DFT results

[MACE-MPA-0 (machine-learned potential)] Ca4 Fe1 N2 Ni1 Pt2 in I4/mmm, No. 139: volume = 17.6 Å³/atom
[GFN1-xTB (tight binding)] ordered InP0.2As0.8 in I-4, No. 82: volume = 27.8 Å³/atom
[HSE06 hybrid DFT] copper zinc titanium sulfide (Cu2ZnTiS4) in I-42m, No. 121: volume = 19.2 Å³/atom
[SevenNet-0 (machine-learned potential)] intermetallic W2Al in P-3m1, No. 164: volume = 15.7 Å³/atom
[PET-MAD-S 1.6 (machine-learned potential)] C2 Hf1 N2 V3 in Pmmm, No. 47: volume = 9.8 Å³/atom
[HSE06+D3] As1 S3 Zn1 in C2/m, No. 12, +1% biaxial strain parallel to (001): volume = 21.4 Å³/atom
[HSE06 hybrid DFT] sodium silver sulfide (NaAgS) in P4/nmm, No. 129: volume = 20.0 Å³/atom
[DFT (PBEsol)] SrRu2GeAs in I4mm: volume = 18.6 Å³/atom
[r2SCAN meta-GGA] Nb5Cr in P4/mmm: volume = 16.9 Å³/atom
[DFT (PBEsol)] GeB2ZrS3O3 in P1: volume = 17.2 Å³/atom
[OFR2] zirconium palladium antimonide (Zr2PdSb3) in P-4m2, No. 115: volume = 22.1 Å³/atom
[r2SCAN+SOC] intermetallic ScZnAg2 in P4mm, No. 99: volume = 17.7 Å³/atom
[HSE06 hybrid DFT] intermetallic MoAg3 in Pmmm, No. 47: volume = 17.0 Å³/atom
[BLYP] titanium nitride (Ti2N) in R-3m, No. 166: volume = 13.0 Å³/atom [observed: Ti2N (I41/amd): volume 12.58 Å³/atom (diffraction)]
[HSE12s+SOC] indium gold antimonide (InAuSb2) in Pmm2, No. 25: volume = 24.8 Å³/atom
[MS0] Au3In in Pmmn, +1.5% biaxial strain in the (001) plane: volume = 17.8 Å³/atom [observed: unstrained Au3In (Pmmn): volume 17.98 Å³/atom (diffraction)]